Simulation summary

The (100) surface of SnGeO4 (P-421m) (9.3 Å film) was studied in GGA-PBE, where its γ_surf equals 0.86 J m⁻². The (11-20) surface of HgZnSSe (R3m) (6.1 Å film) was studied in GGA-PBE, where its ionization energy equals 5.66 eV. Within GGA-PBEsol, a sheet of MoSSe is found to have an ionization energy of 5.60 eV. Within GGA-PBEsol, In3Ga2P2As3 (R3m) is found to have a ΔHf of -0.23 eV atom⁻¹. Experimentally, NbN (phase not stated) has a work function of 3.92 eV. Within PW91, the (112̄0) surface plane of WC-type NbN (5.9 Å film) is found to have a WF of 3.63 eV. Within GGA-PBE, the (010) surface plane of Li₃Zn₂SbO₆ (C2/m, monoclinic) (13.7 Å film) is found to have a γ_surf of 0.88 J m⁻². Within optB86b-vdW, Al_Si in Cr₃Si (Pm3̄n, cubic) (1 in 8) (remark: doubtful: it includes the strain energy of another functional's geometry) is found to have a ΔE_sub of 1.06 eV. BaSrTiSnO₆ (Pmmm, orthorhombic) was studied in GGA-PBEsol, where its directional harmonic mean hole mass ⟨1/mh*⟩⁻¹ equals 1.066 m0. In3P2Sb (C222) was studied in r2SCAN meta-GGA, where its ΔHf equals -0.28 eV atom⁻¹. In experiments on bulk HfO2 (amorphous), the band gap is 5.7 eV (electron energy loss spectroscopy). Within HSE06@PBE, the (001) surface plane of rutile HfO₂ (P4₂/mnm, tetragonal) (6.4 Å film) is found to have a calculated Eg of 5.79 eV. Measurements on CdTe (F-43m) find a volume of 34.01 Å³/atom (diffraction). CdTe was studied in GGA-PBEsol, where its atomic volume equals 33.9 Å³ per atom. Within PET-OMat-S (machine-learned potential), In₄Ga₄P₂Sb₃As₃ (C2, monoclinic) is found to have a bulk modulus B of 50 GPa. The (101̄0) surface plane of MgTe (P6₄22, hexagonal) (6.5 Å film) was studied in GGA-PBE, where its electron affinity equals 3.40 eV. Within r2SCAN+D3(BJ)-ATM, a neutral Ru vacancy in MoRu3 (P63/mmc) (24-atom cell, Mo-rich) (remark: doubtful: it includes the strain energy of another functional's geometry) is found to have a formation energy E_f of 2.78 eV. When Ta2O5 (β) is measured, the formation enthalpy is -489 kcal/mol (powder, 298.15 K, combustion bomb calorimetry). Within MACE-MPA-0 (machine-learned potential), Ta2O5 (Pmmn) is found to have a ΔHf of -3.04 eV atom⁻¹. Within AM05, Re_Cr in CrSi₂ (I4/mmm, tetragonal) (1 in 9) is found to have a near-Fermi-level density of states (DOS, window half-width ≈ 0.4 eV) of 0.169 states/eV per atom. Within GGA-PBEsol, a neutral Bi-on-Sn antisite in a sheet of SnBiSbTe4 (28-atom cell) (remark: doubtful) is found to have a WF of 4.19 eV. Within HSE06 hybrid DFT, an isolated sheet of ordered Bi₂Te₀.₅S₂.₅ is found to have an electron affinity of 5.14 eV. Within HSE03, TiSnO₄ (I4̄m2, tetragonal) is found to have a calculated minimum direct energy gap of 4.154 eV. Ga₈Te₃Se₃S₂ (Pm, monoclinic) was studied in r2SCAN+D3(BJ), where its average nearest-neighbor distance around Ga (CN = 4) equals 2.487 Å. Within EAM (force field), the (001) surface of MgAg2 (Immm) (13.3 Å film) is found to have a γ_surf of 1.12 J m⁻². CdMg₃Zn₂Se₆ (P3m1, trigonal) was studied in HSE03 (remark: doubtful: it includes the strain energy of another functional's geometry), where its ΔH_mix relative to CdZn₅Se₆ (P3m1) and CdMg₅Se₆ (P3m1) equals 8.824 meV atom⁻¹. An isolated sheet of In₃GaSe₃S (Cm, monoclinic) (2 layers) was studied in DFT-LDA (remark: doubtful), where its ionization energy equals 5.87 eV. Within rev-vdW-DF2+U, the (100) surface plane of TiIrO₄ (Cmmm, orthorhombic) (9.6 Å film) is found to have a near-Fermi-level density of states (DOS, window half-width ≈ 0.2 eV) of 0.627 states/eV per atom.